{"formula": "Tl2AgBrCl3", "sg": "Amm2", "xc": "HSE06 hybrid DFT", "theoretical direct gap Eg^dir [eV]": 1.02, "theoretical E_gap with SO coupling [eV]": 0.92}
{"formula": "FeAlTiO5", "sg": "Cmc21", "xc": "HSE06 hybrid DFT", "theoretical direct gap Eg^dir [eV]": 3.83}
{"formula": "Sc6CrO12", "sg": "R-3", "xc": "r2SCAN meta-GGA", "theoretical direct gap Eg^dir [eV]": 1.14}
{"formula": "Na3PaPu3Se8", "sg": "R-3m", "xc": "r2SCAN+rVV10", "theoretical direct gap Eg^dir [eV]": 0.23, "theoretical E_gap with SO coupling [eV]": 0.16}
{"formula": "barium metaniobate", "sg": "Pmma", "xc": "HSE06 hybrid DFT", "theoretical direct gap Eg^dir [eV]": 3.89, "theoretical E_gap with SO coupling [eV]": 3.26, "experiment": "BaNb2O6 (C2221): band gap = 3.77 eV (powder, diffuse reflectance)"}
{"formula": "K2Li2PaS4", "sg": "C2/m", "xc": "HSE06 hybrid DFT", "theoretical direct gap Eg^dir [eV]": 2.21}
{"formula": "Sr2LuRhO6", "sg": "P21/c", "xc": "HSE06 hybrid DFT", "theoretical direct gap Eg^dir [eV]": 1.20}
{"formula": "RaCoO2Cl", "sg": "Cmcm", "xc": "HSE06 hybrid DFT", "theoretical direct gap Eg^dir [eV]": 3.71, "theoretical E_gap with SO coupling [eV]": 3.71}
{"formula": "C4H4N6S2", "sg": "C2/c", "xc": "HSE06 hybrid DFT", "theoretical direct gap Eg^dir [eV]": 4.76, "theoretical E_gap with SO coupling [eV]": 4.72}
{"formula": "Li2CrO4·2H2O", "sg": "P212121", "xc": "HSE06 hybrid DFT", "theoretical direct gap Eg^dir [eV]": 4.53, "theoretical E_gap with SO coupling [eV]": 4.52}
{"formula": "Sr3PbH2", "sg": "Cmcm", "xc": "HSE06 hybrid DFT", "theoretical direct gap Eg^dir [eV]": 0.50, "theoretical E_gap with SO coupling [eV]": 0.27, "theoretical smallest same-k valence-to-conduction gap with SOC [eV]": 0.27}
{"formula": "CaPdNpO6", "sg": "P-31c", "xc": "HSE06 hybrid DFT", "theoretical direct gap Eg^dir [eV]": 3.09}
{"formula": "LaGe3N5", "sg": "P212121", "xc": "HSE06 hybrid DFT", "theoretical direct gap Eg^dir [eV]": 3.96, "theoretical E_gap with SO coupling [eV]": 3.96}
{"formula": "LaYNBr3", "sg": "C2/m", "xc": "HSE06 hybrid DFT", "theoretical direct gap Eg^dir [eV]": 3.45, "theoretical E_gap with SO coupling [eV]": 2.83}
{"formula": "Cs2DyTmSe4", "sg": "P2/m", "xc": "HSE06 hybrid DFT", "remark": "4f levels left out", "theoretical direct gap Eg^dir [eV]": 2.56}
{"formula": "KNaNdNbO5", "sg": "P4/nmm", "xc": "HSE06 hybrid DFT", "remark": "4f levels left out", "theoretical direct gap Eg^dir [eV]": 4.87}
{"formula": "C16H12N2O2", "sg": "P-1", "xc": "r2SCAN+rVV10", "theoretical direct gap Eg^dir [eV]": 2.90}
{"formula": "AuVI6", "sg": "C2/m", "xc": "HSE06 hybrid DFT", "theoretical direct gap Eg^dir [eV]": 0.73}
{"formula": "CuNpI6", "sg": "C2/m", "xc": "HSE06 hybrid DFT", "theoretical direct gap Eg^dir [eV]": 1.33}
{"formula": "MgCo2Mn4O12", "sg": "C2", "xc": "HSE06 hybrid DFT", "theoretical direct gap Eg^dir [eV]": 3.43}
{"formula": "ZrHSeCl", "sg": "R3m", "xc": "HSE06 hybrid DFT", "theoretical direct gap Eg^dir [eV]": 2.84, "theoretical E_gap with SO coupling [eV]": 2.49, "theoretical smallest same-k valence-to-conduction gap with SOC [eV]": 2.70}
{"formula": "Na3Ce2TiSe6", "sg": "C2/m", "xc": "HSE06 hybrid DFT", "theoretical direct gap Eg^dir [eV]": 2.18}
{"formula": "potassium nonachlorodimolybdate(III)", "sg": "P63/m", "xc": "r2SCAN+U+rVV10", "theoretical direct gap Eg^dir [eV]": 3.67}
{"formula": "ThH2Po", "sg": "Pmmn", "xc": "r2SCAN meta-GGA", "theoretical direct gap Eg^dir [eV]": 0.79, "theoretical E_gap with SO coupling [eV]": 0.36}
{"formula": "C16H18N2Zn", "sg": "P-1", "xc": "r2SCAN+rVV10", "theoretical direct gap Eg^dir [eV]": 1.81}
{"formula": "Ca2CoReO6", "sg": "P21/c", "xc": "HSE06 hybrid DFT", "theoretical direct gap Eg^dir [eV]": 1.18}
{"formula": "NiSiSe3", "sg": "C2/m", "xc": "HSE06 hybrid DFT", "theoretical direct gap Eg^dir [eV]": 2.43, "theoretical E_gap with SO coupling [eV]": 2.00}
{"formula": "InAlF6", "sg": "R-3", "xc": "HSE06 hybrid DFT", "theoretical direct gap Eg^dir [eV]": 7.79, "theoretical E_gap with SO coupling [eV]": 7.74}
{"formula": "BaBiBS4", "sg": "C2/m", "xc": "HSE06 hybrid DFT", "theoretical direct gap Eg^dir [eV]": 2.92, "theoretical E_gap with SO coupling [eV]": 2.46, "theoretical smallest same-k valence-to-conduction gap with SOC [eV]": 2.66, "experiment": "band gap = 2.34 eV (experimental value quoted from Geng et al.)"}
{"formula": "CsRb2Sn2F7", "sg": "C2/m", "xc": "HSE06 hybrid DFT", "theoretical direct gap Eg^dir [eV]": 4.46, "theoretical E_gap with SO coupling [eV]": 4.18, "theoretical smallest same-k valence-to-conduction gap with SOC [eV]": 4.42}
{"formula": "NaDyIn2Cl6", "sg": "R3", "xc": "HSE06 hybrid DFT", "remark": "4f levels left out", "theoretical direct gap Eg^dir [eV]": 4.45}
{"formula": "KNiIrCl6", "sg": "P312", "xc": "r2SCAN+U+rVV10", "theoretical direct gap Eg^dir [eV]": 2.43, "theoretical E_gap with SO coupling [eV]": 2.16}